Computed values

1. ordered Cd0.5Zn0.5S0.5Se0.5 (space group No. 160), (0001) plane strained biaxially by -0.5%: PBEsol volume 23 Å3/atom
2. In2NSb (space group No. 156): PBE volume 24 Å3/atom
3. GaB5N4As2 (space group P3m1), at 2 GPa: LDA volume 11 Å3/atom
4. TiO2 (space group No. 154): PBEsol volume 20 Å3/atom; vs measured: TiO2 (P42/mnm): volume 10.41 Å³/atom (diffraction)
5. Ag3CuCl2Br2 (space group No. 166): PET-OMAD-S (machine-learned potential) volume 20 Å3/atom
6. ordered Hf0.5Ti0.5WMo (space group No. 44), (001) plane strained biaxially by -2%: WC volume 17 Å3/atom
7. TiN: r2SCAN volume 10 Å3/atom; vs measured: volume 9.51 Å³/atom (diffraction)
8. Li4SrSe2I2 (space group No. 123): PET-MAD-S 1.6 (machine-learned potential) volume 28 Å3/atom
9. GeW2 (space group No. 139): revPBE volume 16 Å3/atom
10. rock-salt InSb, uniaxial strain ε = -0.5% along [111]: r2SCAN volume 28 Å3/atom; vs measured: unstrained InSb (F-43m): volume 33.85 Å³/atom (diffraction)
11. SnGe7Si4 (space group No. 156), (0001) plane strained biaxially by +2%: PBEsol volume 24 Å3/atom
12. Mg2AuSn (space group F-43m): PET-MAD-S 1.6 (machine-learned potential) volume 21 Å3/atom